Sb2RuFeO6 in R3 / DFT (PBEsol) / average volume per atom 12.1 A^3/atom
W2MoSi6 in C222 / MACE-MPA-0+D3(BJ) (machine-learned potential) / average volume per atom 13.1 A^3/atom
Cd4S3O in Pm-3m / DFT (PBEsol) / average volume per atom 18.1 A^3/atom
In4AlP3Sb2 in R3m / DFT (PBEsol) / average volume per atom 27.8 A^3/atom
silver indium ditelluride (AgInTe2) in I-42d / DFT-LDA / average volume per atom 32.0 A^3/atom; vs experimental value: volume 33.02 Å³/atom (diffraction)
PbCdSeTe in R3m / PET-OMat-S (machine-learned potential) / average volume per atom 29.3 A^3/atom
Pt2Co3Ni3 in C2/m / MACE-MPA-0 (machine-learned potential) / average volume per atom 12.4 A^3/atom
tetragonal TlS in I4/mcm / rev-vdW-DF2 / average volume per atom 26.7 A^3/atom; vs experimental value: volume 25.76 Å³/atom (diffraction)
KLiTaNbO6 in R3 / SevenNet-0 (machine-learned potential) / average volume per atom 13.0 A^3/atom
Hf2Se3S in Cm / PBE+D3(BJ) / average volume per atom 23.6 A^3/atom
ordered Si0.5Ge0.375Sn0.125 in Cm / MACE-MPA-0 (machine-learned potential) / average volume per atom 23.2 A^3/atom
YMn6Ge6 in P6/mmm / TPSS / average volume per atom 13.9 A^3/atom
anatase-type zirconium(IV) oxide / DFT-LDA / average volume per atom 13.9 A^3/atom; vs experimental value: ZrO2 (P21/c): volume 11.73 Å³/atom (298 K, diffraction)
Na2HF in P4/mmm / r2SCAN+D3(BJ) / average volume per atom 12.5 A^3/atom
ordered Al0.25Ga0.75As in Pm-3m / PET-OMAD-S (machine-learned potential) / average volume per atom 18.5 A^3/atom
ordered Zn0.25Cd0.75Te in P-43m / DFT (PBEsol) / average volume per atom 32.6 A^3/atom
gallium orthoniobate (GaNbO4) in C2/m / MACE-MPA-0 (machine-learned potential) / average volume per atom 13.0 A^3/atom; vs experimental value: GaNbO4 (C2): volume 12.59 Å³/atom (diffraction)
MoVS4 in Pmma / DFT-LDA / average volume per atom 16.3 A^3/atom
diamond-cubic germanium in Fd-3m / DFT (PBE) / average volume per atom 24.0 A^3/atom; vs experimental value: volume 22.64 Å³/atom (298 K, diffraction)
Ge3C5 in P-43m / rSCAN / average volume per atom 10.2 A^3/atom
zinc-blende gallium monophosphide / DFT (PBEsol) / average volume per atom 20.1 A^3/atom; vs experimental value: volume 20.24 Å³/atom (diffraction)
TiIrSi2 in P21/m / PET-MAD-S 1.6 (machine-learned potential) / average volume per atom 14.1 A^3/atom
In2GaSb3 in P3m1 / DFT (PBEsol) / average volume per atom 32.6 A^3/atom
delafossite copper indium oxide in R-3m / MACE-MPA-0 (machine-learned potential) / average volume per atom 14.4 A^3/atom; vs experimental value: volume 13.60 Å³/atom (diffraction)